Calculated properties

* GaGeO3 (P-31m, trigonal), temperature: 300: Boltzmann equation in PET-MAD, on a structure that the potential relaxed and DFT didn't wave-like tunneling fraction of κ_L at room temperature from the Boltzmann transport equation with a machine learning potential 1.72 %, MLIP-BTE ratio of four-phonon to total scattering for heat-conducting modes at room temperature 2.9 %, MLIP-BTE mean free path Λ_50 at 50% thermal conductivity accumulation at room temperature 133.7 nm, a-axis lattice thermal conductivity at room temperature (BTE, machine-learned potential) 26.22 W/m-K, lattice thermal conductivity κ_b at room temperature from BTE calculations with an ML potential 26.22 W/m-K, lattice thermal conductivity along the c axis at room temperature (BTE, MLIP) 15.40 W/m-K
* CrZrV2O6 (R3, rhombohedral): r²SCAN, Reuss's bound at 300 K r2SCAN Reuss-averaged bulk modulus at room temperature 196.1 GPa
* Ba3CeTe7 (Imm2, orthorhombic), temperature: 600, bands: hse06, carriers: holes, doping: 19: strained cells' levels (r²SCAN, without spin-orbit coupling) valence-band deformation potential 0.9 eV
* tantalum oxynitride (Pca2_1, orthorhombic): r²SCAN formation energy per atom -2.08 eV per atom
* TlSrSn2O6 (Fm-3m, cubic): r²SCAN+rVV10 formation energy per atom -1.89 eV per atom
* NaCaTi2W2Co4GeAs5 (Pm), temperature: 300: r²SCAN κ_L along the highest-κ direction at room temperature (r2SCAN, BTE) 11.26 W/m-K, isotopically pure average lattice thermal conductivity at room temperature (r2SCAN, BTE) 8.08 W/m-K, four-phonon scattering fraction for heat-carrying modes at room temperature from the Boltzmann transport equation with r2SCAN 3.6 %, thermal-conductivity-weighted median phonon mean free path at room temperature from r2SCAN BTE calculations 40.8 nm, r2SCAN-BTE κ_l ∥ a at room temperature 10.44 W/m-K, phonon thermal conductivity along b at room temperature from r²SCAN Boltzmann transport calculations 11.26 W/m-K
* ReGa2Ge (P4_2/mnm, tetragonal), temperature: 300: Boltzmann equation in the hybrid HSE06 κ_l,avg (HSE06, T = 300 K) 7.4 W/m-K, smallest eigenvalue of κ_lat (HSE06, phonon BTE, T = 300 K) 6.46 W/m-K, κ_ph anisotropy ratio (max/min, 300 K, HSE06-BTE) 1.23, average phonon broadening relative to mode frequency at room temperature from the BTE with the HSE06 hybrid functional 0.95 %, relative coherence contribution to the lattice thermal conductivity at room temperature (BTE, HSE06) 2.89 %
* BiScO4 (P2/c, monoclinic): HSE calculated band gap E_g 2.79 eV
* SrCu2P2 (I4/mmm, tetragonal): r²SCAN magnetization M 0.00 μ_B/atom
* Cd2ZnTe3 (P42/mmc): r²SCAN+rVV10 volume per atom 40.6 Å3/atom
* Nb2CAs MAX phase (P6_3/mmc, hexagonal): r²SCAN incompressibility 216 GPa [expt.: bulk modulus 224 GPa (295 K, synchrotron X-ray diffraction in a diamond anvil cell to 41 GPa)]
* Ba6PbO8 (Fm-3m, cubic): r²SCAN formation energy per atom -2.45 eV per atom
* Pd3Ga (I4/mmm, tetragonal): r²SCAN theoretical density 11.02 g/cm^3, crystal binding energy relative to isolated atoms 4.25 eV per atom, total DOS at the Fermi energy 0.36 per eV per atom
* NaAgI2 (P4/mmm): r²SCAN+rVV10 incompressibility 30 GPa
* Cu3MoO6 (Ia-3): r²SCAN+U volume per atom 10.8 Å3/atom
* CsInSb4 (C2), temperature: 600, bands: hse06, carriers: electrons, doping: 19: r²SCAN's bands fitted to HSE06's (with spin-orbit coupling) energy gap E_g of the band structure used, at the HSE06+SOC level 1.43 eV